DFT results

According to GW (G0W0@r2SCAN), TlAu3O6 [C2/m, monoclinic] has a calculated E_g^dir of 2.404 eV.
At the HSE level, Ba2ThS6 [P42/nmc, tetragonal] shows a calculated E_g^dir of 2.397 eV. Experimentally, it has a band gap of 2.46 eV (optical measurement).
According to HSEsol, the (100) surface of InAl5As6 [C2] (18.3 Å film) has a calculated E_g^dir of 1.582 eV.
At the LDA level, the (110) surface of BNbO4 [F-43m] (8.1 Å film) shows a calculated E_g^dir of 0.594 eV.
At the HSE12s level, the (10-10) surface of Cd6SSe5 [P31m] (12.8 Å film) shows a calculated E_g^dir of 2.287 eV.
According to GGA-PBEsol, GaAl4As3Sb2 [I-4m2] has a calculated E_g^dir of 0.795 eV.
According to r²SCAN, Pb3Sn2S3Se2(110) surface [I4mm, tetragonal] (8.9 Å thick) has a calculated E_g^dir of 0.918 eV.
According to LDA, CuSbS2(110) surface [C2/c, monoclinic] (4.9 Å thick) has a calculated E_g^dir of 0.669 eV. In the lab, bulk CuSbS2 (orthorhombic chalcostibite, Pnma) shows a smallest direct gap of 1.41 eV (powder, UV-VIS-NIR diffuse reflectance).